Computed values

compound; space group; case; expt.; method; result
Li2In2GeS6; Cc; on the r2SCAN structure; band gap 3.45 eV; QSGW with the vertex; calculated energy band gap 4.01 eV
tetragonal CsAuI3 perovskite; -; -; -; DFT (r2SCAN); formation energy per atom -0.84 eV/atom
fluorite zirconium(IV) oxide; -; -; a = 5.08 Å (fluorite); BLYP; unit-cell edge length a 5.165 Å
zinc indium sulfide (Zn3In2S6); P3m1; -; -; DFT (r2SCAN); formation energy per atom -0.81 eV/atom
orthorhombic perovskite lanthanum indium oxide; -; -; a = 5.722 Å (orthorhombic perovskite, a, setting, on the paper's own axes); r2SCAN+rVV10; "unit-cell edge length a 5.934 Å; unit-cell edge length b 8.217 Å; lattice parameter c 5.719 Å"
zinc-blende beryllium selenide; F-43m; -; a = 5.13 Å (sphalerite); vdW-DF3-opt2; unit-cell edge length a 5.156 Å
HgTe; F-43m; -; volume 34.01 Å³/atom (diffraction); BLYP; mean atomic volume 39.9 Å³ per atom
γ'-MoC; P63/mmc; -; MoC (phase not stated): formation enthalpy -2 kcal/mol, or -0.0434 eV/atom (298 K); PBE+D3; formation energy per atom 0.05 eV/atom
Ni-Nb-Al compound Ni2NbAl; Fm-3m; -; a = 5.974 Å (Cu2MnAl type); RPBE; unit-cell edge length a 6.036 Å
tetragonal trilead tetraoxide; -; -; formation enthalpy -171.7 kcal/mol (red lead, 298 K); optB86b-vdW; formation energy per atom -1.12 eV/atom
Zn2PN3; Cmc2_1; -; -; DFT (PBEsol); formation energy per atom -0.50 eV/atom
PrNi5; P6/mmm; -; Debye temperature 334 K (calorimetric); optB86b-vdW; "speed of sound for longitudinal waves 5.26 km s⁻¹; transverse elastic wave velocity 2.77 km s⁻¹; θD 382 K"